First-principles data

Calculations on Heusler Co2FeIn (Fm-3m) with PET-OMat-S (machine-learned potential) yield an atomic volume of 13.3 A^3/atom. Measurements on it find a volume of 11.67 Å³/atom (diffraction).
With rVV10, we obtain for C18H12Br4 (P-1) (at 6 GPa) an atomic volume of 9.9 A^3/atom.
With r2SCAN, we obtain for TaV2Si6 (C222) (at 5 GPa) an atomic volume of 12.9 A^3/atom.
Calculations on NbRu4Al3 (Cmmm) (+0.8% biaxial strain in the (100) plane) with PBEsol yield an atomic volume of 13.9 A^3/atom.
Calculations on Cd4MgSTe4 (R3m) with r2SCAN yield an atomic volume of 32.9 A^3/atom.
Calculations on Mg3CdZn3O7 (R3m) (-2.4% biaxial strain in the (0001) plane) with MACE-MPA-0 (machine-learned potential) yield an atomic volume of 12.5 A^3/atom.
With MACE-MPA-0+D3(BJ) (machine-learned potential), we obtain for MgHgPb2As4 (I-4) (+0.5% biaxial strain in the (001) plane) an atomic volume of 29.3 A^3/atom.
With AM05, we obtain for TaCoNi2 (P4/mmm) an atomic volume of 11.7 A^3/atom.
With r2SCAN, we obtain for UBi2O6 (P-3m1) an atomic volume of 13.9 A^3/atom.
With PBEsol, we obtain for CdSn2Se2Te (Fmmm) an atomic volume of 26.6 A^3/atom.
Calculations on Cr3Ge (P6_3/mmc) with MACE-MPA-0 (machine-learned potential) yield an atomic volume of 12.1 A^3/atom.
Calculations on C2H8N4O3 (P21/c) (at 1 GPa) with r²SCAN+D3(BJ) yield an atomic volume of 7.9 A^3/atom. Measurements on C2H8N4O3 (P21/c) at ambient pressure find a volume of 8.65 Å³/atom (293 K, diffraction).
Calculations on Cu3AsSe4 (Pmm2) with r2SCAN yield an atomic volume of 21.6 A^3/atom.
With LDA, we obtain for MgSr (Pm-3m) an atomic volume of 33.5 A^3/atom.
Calculations on Hf2ZrGeO8 (Cmmm) with PBEsol yield an atomic volume of 11.7 A^3/atom.
With MACE-MPA-0 (machine-learned potential), we obtain for SrCuMg2F8 (Cmmm) an atomic volume of 13.7 A^3/atom.
Calculations on SrLiTeF (P4/nmm) with PBEsol+D3 yield an atomic volume of 21.0 A^3/atom.
Calculations on Ba2CuO2ClBr (I4mm) with PBEsol yield an atomic volume of 20.3 A^3/atom.
Calculations on NbAu2 (P6/mmm) (-3% biaxial strain in the (11-20) plane) with r2SCAN yield an atomic volume of 16.6 A^3/atom. Measurements on unstrained NbAu2 (P6/mmm) find a volume of 16.89 Å³/atom (diffraction).
With r2SCAN, we obtain for CoPd4Zn (P4/mmm) (remark: doubtful: the cell isn't fully relaxed) an atomic volume of 14.1 A^3/atom.
Calculations on PtNi7 (P-6m2) with PBEsol yield an atomic volume of 11.1 A^3/atom.
Calculations on Nb2AsP (Cm) with SevenNet-0 (machine-learned potential) yield an atomic volume of 17.2 A^3/atom.
With PBEsol, we obtain for SrAuAl (Pnma) an atomic volume of 23.0 A^3/atom.
With r2SCAN, we obtain for Ta3PdAu2 (P4/mmm) an atomic volume of 16.9 A^3/atom.
With HSE06, we obtain for Fe4PtPdNi2 (Cmmm) (at 10 GPa) an atomic volume of 12.3 A^3/atom.
Calculations on Hf5Bi4 (I4/m) (-1.6% biaxial strain in the (001) plane) with PBEsol yield an atomic volume of 24.8 A^3/atom.
With r2SCAN, we obtain for HfNi4S4 (I-42m) (+0.5% biaxial strain in the (110) plane) an atomic volume of 16.5 A^3/atom.
Calculations on Ga2BPAs2 (Imm2) (+1% biaxial strain in the (001) plane) with PBEsol yield an atomic volume of 18.6 A^3/atom.
With BLYP, we obtain for wurtzite manganese sulfide (spins parallel) an atomic volume of 23.7 A^3/atom. In experiments on MnS (F-43m), the volume is 21.95 Å³/atom (diffraction).
With LDA, we obtain for Fe3NiSi4 (R3) (at 7.5 GPa) an atomic volume of 10.2 A^3/atom.
Calculations on CrB-type tantalum monoboride with SOGGA yield an atomic volume of 11.1 A^3/atom. In the lab, TaB (Cmcm) shows a volume of 11.21 Å³/atom (diffraction).
Calculations on Si (C2/m) with GFN1-xTB (tight binding) yield an atomic volume of 23.6 A^3/atom. When Si (Fd-3m) is measured, the volume is 20.02 Å³/atom (298 K, diffraction).